DFT results

PW91 gives a (100) slab of Cu2NiSn (Pmmn) (film 4.3 angstroms in thickness) (remark: doubtful: it includes the strain energy of another functional's geometry) a surface energy of 1.12 J/m2. SevenNet-0 (machine-learned potential) predicts that RbNaMg2F6 (P4/mmm) has an energy of mixing from RbMgF3 and NaMgF3 in the Pm-3m structure of 2.674 meV/atom. rigid-ion Morse (force field) predicts that Ba6SiGeO10 (I-42m) has a transverse speed of sound in a polycrystal of 2.478 km/s and an elastic Debye temperature of 316.8 K. PET-MAD-S 1.6+D3(BJ) (machine-learned potential) gives HfZrTiS6 (R3) a shear modulus (Hill average) of 26.16 GPa, a Young's modulus (Hill average) of 64.58 GPa, an elastic constant C11 of 141.1 GPa, an elastic constant C12 of 27.78 GPa, an elastic constant C13 of 11.58 GPa and an elastic constant C33 of 43.06 GPa. DFT (r2SCAN) gives a neutral lithium-site vacancy (V_Li) in LiMgN (Pnma) (simulation box of 24 atoms) a calculated widest gap near the Fermi level of 2.785 eV and a calculated gap between filled and empty levels of 0.000 eV. In experiments on undoped LiMgN (alloy, Fm-3m), the band gap is 3.3 eV. DFT (PBEsol) gives TiNbB4 (Immm) a density of 5.822 g/cm³, a mean distance to the nearest neighbour of 1.972 Å, a lattice constant a of 3.060 Å, a lattice constant b of 5.303 Å, a lattice constant c of 6.469 Å and a mean distance from Ti to its 12 nearest neighbours of 2.392 Å. optB88-vdW gives Ni8Al4BiSb3 (Cm) a density of states within about 0.4 eV of the Fermi level of 0.430 states/eV per atom and an energy of mixing from Ni2AlBi and Ni2AlSb in the Pmn21 structure of 10.87 meV/atom. optB86b-vdW gives TaNb3O8 (Pmmm) (remark: doubtful: it includes the strain energy of another functional's geometry) a formation energy of -2.67 eV/atom. MACE-MPA-0 (machine-learned potential) predicts that a (11-20) slab of Li5NCl2 (R-3m) (film 9.0 angstroms in thickness) has a surface energy of 0.51 J/m2. DFT (r2SCAN) predicts that a 2D sheet of WS2 has a work function of 5.90 eV. DFT (PBEsol) predicts that tin replacing indium (Sn_In) (site 1 of 2) in CdIn2Se4 (Aem2) (x_Sn = 25%) has a lattice constant a of 8.265 Å, a lattice constant b of 8.716 Å, a lattice constant c of 11.15 Å, a mean distance from the doped site to its 4 nearest neighbours of 2.696 Å and a change in volume per atom of 1.681 %. PET-OMAD-S (machine-learned potential) gives a neutral Ta vacancy (site 1 of 2) in TaMoN2 (P3m1) (32-atom cell, from the pure elements) a formation energy of 2.73 eV.